Relaxed structures from a DFT study of InGaZnO4 (R3m) with Sn on 25% of the Zn sites (3.1×10²¹ cm⁻³); crystal with Ga and Zn in separate layers, periodic array of neutral dopants, at the undoped r2SCAN lattice

They can include metastable forms, forms that only their symmetry keeps from distorting, and reference structures, such as a clean host or a free molecule. Many lattices were held, and may come from another functional.

A doped cell (4 Ga, 4 In, 16 O, 1 Sn and 3 Zn atoms), relaxed in r2SCAN on the undoped crystal's lattice:
28
Lattice="-3.3106 5.7342 0 6.6213 0 0 0 -3.8228 -8.5883" pbc="T T T"
O 3.311 -2.002 -8.055
O 0 -1.919 -8.033
O -1.877 0.846 -7.91
O 1.877 0.846 -7.91
O 0 1.832 -6.231
Ga 0 -1.918 -6.07
O 1.674 -1.019 -6.053
O 4.947 -1.019 -6.053
Ga 3.311 -1.981 -6.049
Ga -1.695 0.904 -6.002
Ga 1.695 0.904 -6.002
O 3.311 1.935 -5.897
O -1.575 0.963 -4.122
O 1.575 0.963 -4.122
O 0 3.751 -4.125
O 3.311 3.888 -4.117
In 3.311 1.965 -3.195
In 1.653 -0.955 -3.094
In 4.968 -0.955 -3.094
In 0 1.915 -2.969
O 3.311 0.095 -2.226
O 0 -0.008 -1.982
O -1.685 2.879 -2.001
O 1.685 2.879 -2.001
Zn 0 0.03 -0.053
Sn 0 5.496 -0.064
Zn 1.681 2.827 -0.045
Zn 4.94 2.827 -0.045

A doped cell (4 Ga, 4 In, 16 O, 1 Sn and 3 Zn atoms), relaxed in r2SCAN on the undoped crystal's lattice:
28
Lattice="-3.3106 5.7342 0 6.6213 0 0 0 -3.8228 -8.5883" pbc="T T T"
O 0 -1.921 -8.031
O -1.614 0.959 -8.029
O 1.614 0.959 -8.029
O 3.311 -1.363 -7.8
O 0 2.014 -6.218
Ga 0 -1.934 -6.065
O 3.311 1.885 -6.133
Ga 3.311 -1.782 -5.978
Ga -1.63 0.979 -6.038
Ga 1.63 0.979 -6.038
O 1.576 -0.915 -5.921
O 5.045 -0.915 -5.921
O -1.616 1.003 -4.115
O 1.616 1.003 -4.115
O 0 3.745 -4.119
O 3.311 3.712 -4.107
In 1.62 -0.999 -3.16
In 5.001 -0.999 -3.16
In 0 1.893 -2.971
In 3.311 1.864 -3.026
O 3.311 -0.145 -2.192
O 0 -0.056 -1.993
O -1.661 2.86 -1.984
O 1.661 2.86 -1.984
Sn 3.311 0.268 -0.066
Zn -1.614 2.893 -0.047
Zn 1.614 2.893 -0.047
Zn 3.311 5.7 -0.019
